DFT results

1. NaLiNbO2 (P3m1): SevenNet-l3i5 (machine-learned potential) (remark: doubtful: it includes the strain energy of another functional's geometry) heat of formation -1.6 eV/atom
2. CaRuO3 (I4/mcm): LDA electronic DOS in a window of about ±0.2 eV centered on the Fermi energy 0.845 states/eV per atom, spin polarization ratio near the Fermi energy -17.18 %, maximum site-projected spin moment 0.601 μB
3. Zr4WSi5 (R-3m), at 2 GPa: r²SCAN (remark: doubtful) electronic DOS in a window of about ±0.2 eV centered on the Fermi energy 0.275 states/eV per atom
4. AuCu3-type ScIn3 (Pm-3m): GGA-PBE volume per atom 23 Å3/atom; vs lab value: volume 22.18 Å³/atom (diffraction)
5. rocksalt BiLu (Fm-3m): GGA-PBEsol electronic DOS in a window of about ±0.2 eV centered on the Fermi energy 0.151 states/eV per atom, average Fermi velocity 7.609 10⁵ m/s
6. Pb2AsTaO6 (Fm-3m): GGA-PBE theoretical density 9.029 g/cm^3, ⟨d_NN⟩ 2.194 Å, unit-cell edge length a 8.261 Å, average As-site bond length (6 nearest neighbors) 2.136 Å
7. WZrLi2O6 (P4/m): GGA-PBEsol elastic constant C33 471.1 GPa, elastic constant C44 54.86 GPa
8. TiNb2N3 (C2/m), +0.5% biaxial strain in the (001) plane: SevenNet-l3i5 (machine-learned potential) volume per atom 11 Å3/atom